Formula, Space group, Case, measured, Functional, Remark, Result
RhMo, P4/mmm, -0.8% biaxial strain parallel to (001), "unstrained RhMo (phase not stated): band gap 0 eV (a metal, no gap)", HSE06, -, calculated bandgap energy 0.00 eV
cubic NbBaO3, -, +2% biaxial strain parallel to (110), -, HSE06, -, calculated bandgap energy 0.00 eV
Pu (plutonium), Fddd, +2.4% biaxial strain parallel to (010), unstrained Pu (P21/m): volume 20.04 Å³/atom (diffraction), r2SCAN, -, volume 17.7 A^3/atom
ZnAt2, I-42d, -, -, PBEsol, -, lowest zone-centre optic mode frequency (negative when imaginary) 29.62 cm⁻¹; mean high-frequency relative permittivity 5.828; polarization-averaged long-wavelength refractive index 2.414
Si2CN4, Aea2, -0.5% axial strain in the [010] direction, -, HSE06, -, calculated bandgap energy 5.77 eV
HfLa2SrO6, R-3, -, -, MACE-MPA-0+D3(BJ) (machine-learned potential), -, G_H 52.13 GPa; VRH-averaged elastic modulus E 131.9 GPa; single-crystal elastic constant C11 208.4 GPa; single-crystal elastic constant C12 90.67 GPa; single-crystal elastic constant C13 36.61 GPa; single-crystal elastic constant C33 135.8 GPa
Ti2MnIr2PdAl2, P-4m2, -, -, r2SCAN, -, ΔE_f -0.89 eV per atom
ordered In0.5Al0.5Te, Cm, -, -, r2SCAN, doubtful, reciprocal of the direction-averaged inverse hole effective mass 0.522 m_0
PbFBr, -, sheet, -, HSE03, -, electron effective mass 0.43 m_0
SnCe2LaO, P4/mmm, -, -, SevenNet-0 (machine-learned potential), -, ΔE_f -1.52 eV per atom
Ni3Pt4Co2Fe3, P2/m, -, -, r2SCAN, doubtful: it includes the strain energy of another functional's geometry, ΔE_f -0.24 eV per atom
COS (carbonyl sulfide), R3m, -, -, vdW-DF2, -, G_H 3.88 GPa; VRH-averaged elastic modulus E 10.07 GPa; single-crystal elastic constant C11 11.96 GPa; single-crystal elastic constant C12 6.10 GPa; single-crystal elastic constant C13 1.98 GPa
InRh2Ta2, I4/mmm, -, -, HSE06, -, ΔE_f -0.61 eV per atom
BaIrPtO6, P312, +0.5% biaxial strain in the (0001) plane, -, r2SCAN, -, total magnetic moment per atom 0.33 μB per atom
In5GaAlN7, R3m, "-1.5% uniaxial strain along [0001], other dimensions held", -, r2SCAN, -, strain-induced change in total energy 3.703 meV/atom; uniaxial stress σ (positive in tension) -6.436 GPa
FeNi2Al3, P4/mmm, -, -, PBEsol, -, volume 11.6 A^3/atom
TiKRbCl6, I-4, in the RbKZrCl6 lattice, -, PBEsol, -, single-crystal elastic constant C33 8.28 GPa; single-crystal elastic constant C44 1.65 GPa; ν_VRH 0.297; isotropic aggregate V_P 1.959 km/s; transverse sound velocity v_t of the polycrystalline aggregate 1.052 km/s; Debye temperature derived from elastic moduli 114.4 K
PbGeSi4N8, I-4, +1.5% [100]/[001] shear strain, -, GFN1-xTB (tight binding), -, strain-induced change in total energy 0.759 meV/atom; shearing stress 1.391 GPa
Ag4Au, I4/m, -, -, BEEF-vdW, -, volume 18.6 A^3/atom
NbK2FrO4, I-42m, -, -, SCAN, -, reciprocal of the direction-averaged inverse hole effective mass 2.998 m_0
AlV3Mn2S8, R-3m, -, -, PET-OMat-S (machine-learned potential), -, lowest zone-centre optic mode frequency (negative when imaginary) -177.0 cm⁻¹
Zn4Cd3SSe6, Cm, -, -, MS0, -, calculated smallest valence-to-conduction band gap at the same k-point 1.324 eV
In2Sc2SbTe3, Imm2, -, -, PET-OMat-S (machine-learned potential), without LO-TO splitting, top zone-centre optical mode 180 cm⁻¹
PbTi3O, Pm-3m, in the Ti3SnO lattice, -, PBEsol, -, density of states within about 0.2 eV of the Fermi energy 1.231 states/eV per atom; spin polarization ratio near the Fermi energy -8.97 %; highest spin magnetic moment among all atomic sites 0.408 Bohr magnetons